First-principles data

Formula	Symmetry	System	expt.	Theory	Remark	Result
ordered Mg$_{0.5}$Zn$_{0.5}$O	P3m1	+3% isotropic strain within the (0001) plane	-	PBEsol	doubtful	hole effective mass (harmonic mean over directions) 0.693 m₀
NbMoS$_{2}$Se$_{2}$	P3m1	+1.6% isotropic strain within the (0001) plane	-	GFN1-xTB (tight binding)	-	D(E) averaged from about 0.2 eV below to about 0.2 eV above E$_{F}$ 0.801 states/eV per atom; energy difference ΔE with respect to the unstrained lattice 4.284 meV/atom; direction-averaged in-plane stress σ$_{ip}$ (positive for tension) 2.230 GPa
Sr2OCl2	Cmmm	at 1.5 GPa	-	r2SCAN	doubtful	hole effective mass (harmonic mean over directions) 2.174 m₀
face-centered tetragonal indium	-	+1.2% isotropic strain within the (001) plane	-	PBE+D3(BJ)	-	D(E) averaged from about 0.2 eV below to about 0.2 eV above E$_{F}$ 0.452 states/eV per atom; Fermi-surface average of v$_{F}$ 14.88 10⁵ m/s; direction-averaged in-plane stress σ$_{ip}$ (positive for tension) 0.494 GPa
InGaAs2	P-4m2	on the lattice of InGaSb2	-	r2SCAN	-	incompressibility 17 GPa
CoAgCu$_{2}$Al$_{6}$	P3m1	+1.6% axial strain in the [0001] direction	-	PBEsol	-	D(E) averaged from about 0.2 eV below to about 0.2 eV above E$_{F}$ 0.215 states/eV per atom; uniaxial stress (+ tensile, − compressive) 3.635 GPa
CuSb$_{2}$Au	Cmmm	-	-	PBE	-	average volume per atom 22.5 A^3/atom
ordered Cs$_{0.8}$K$_{0.2}$F	C2/m	-	-	PBEsol	-	Debye temperature from elastic constants 199.1 K
Mg$_{4}$CBr$_{4}$	I4/mmm	-	-	r2SCAN	doubtful	hole effective mass (harmonic mean over directions) 0.520 m₀
InAgO	P4/mmm	-	-	LDA	-	E$_{form}$ -0.39 eV atom⁻¹
vanadium sesquioxide	R$\bar{3}$m	-	V2O3 (R-3c): volume = 9.86 Å³/atom (diffraction)	PET-MAD-S 1.6 (machine-learned potential)	-	average volume per atom 18.4 A^3/atom
La$_{2}$Ru$_{3}$Fe$_{3}$Si$_{4}$	P2/m	-	-	revPBE+U	-	D(E) averaged from about 0.4 eV below to about 0.4 eV above E$_{F}$ 0.821 states/eV per atom; spin polarization around the Fermi energy -42.94 %; highest spin moment of any atom 1.442 Bohr magnetons
cesium lead iodide	Pm$\bar{3}$m	in the CsPbBr$_{3}$ lattice	-	r²SCAN+D3(BJ)	-	hole effective mass (harmonic mean over directions) 0.049 m₀; Voigt–Reuss–Hill shear modulus 14.09 GPa; Young's modulus (Voigt–Reuss–Hill average) 37.86 GPa; elastic stiffness coefficient c$_{11}$ 95.74 GPa; elastic stiffness coefficient c$_{12}$ 12.56 GPa
hexagonal close-packed iridium	-	under 10 GPa pressure	Ir (Fm-3m) at ambient pressure: volume = 14.15 Å³/atom (diffraction)	PBEsol	-	average volume per atom 13.8 A^3/atom
AlMoN$_{2}$	P$\bar{3}$m1	-	-	PET-OMat-S (machine-learned potential)	-	elastic stiffness coefficient c$_{44}$ 199.5 GPa; Voigt-Reuss-Hill Poisson ratio ν$_{VRH}$ 0.221; longitudinal sound speed in the polycrystalline material 9.076 km s⁻¹; polycrystalline shear wave velocity 5.435 km s⁻¹; Debye temperature from elastic constants 851.0 K
YAlN$_{2}$	R$\bar{3}$m	-	-	MACE-MPA-0 (machine-learned potential)	-	Voigt–Reuss–Hill shear modulus 91.17 GPa; Young's modulus (Voigt–Reuss–Hill average) 235.2 GPa; elastic stiffness coefficient c$_{11}$ 323.2 GPa; elastic stiffness coefficient c$_{12}$ 142.1 GPa; elastic stiffness coefficient c$_{13}$ 82.52 GPa; elastic stiffness coefficient c$_{33}$ 419.0 GPa
ordered SnS$_{1.5}$Se$_{0.5}$	Cm	under 3 GPa pressure	-	r²SCAN+D3(BJ)	-	calculated minimum direct band gap 1.113 eV
wurtzite beryllium selenide	P6$_{3}$mc	+3% isotropic strain within the (0001) plane	unstrained BeSe (zincblende, F-43m): smallest direct gap = 5.5 eV (direct gap at zone centre)	HSE06@PBE	-	calculated minimum direct band gap 4.491 eV
Hf$_{2}$Ta$_{3}$Nb$_{2}$C$_{7}$	I4mm	-	-	MACE-MPA-0 (machine-learned potential)	without LO-TO splitting	highest Γ-point phonon frequency 633 cm^-1
YSc$_{2}$N$_{3}$	P$\bar{3}$m1	-	-	PET-MAD-S 1.6 (machine-learned potential)	-	incompressibility 171 GPa
1T-hafnium diselenide	-	-	smallest direct gap = 2.02 eV (1T, reflectivity)	HSEsol	-	calculated minimum direct band gap 2.090 eV
ordered Ge$_{0.125}$Si$_{0.875}$	R3	-	-	PBEsol	-	lattice parameter a 9.394 Å; c 5.743 Å; D$_{calc}$ 3.056 g/cm3; mean nearest-neighbour (NN) spacing 2.352 Å
silicon-XII	-	-	Si (Fd-3m): volume = 20.02 Å³/atom (diffraction)	SevenNet-l3i5 (machine-learned potential)	doubtful	average volume per atom 18.4 A^3/atom
Sr$_{2}$CoTeO$_{6}$	I4/m	-	Sr2CoTeO6 (P21/c): highest zone-centre phonon = 753 cm⁻¹ (powder, 295 K, unpolarised Raman scattering)	PET-OMat-S (machine-learned potential)	without LO-TO splitting	highest Γ-point phonon frequency 677 cm^-1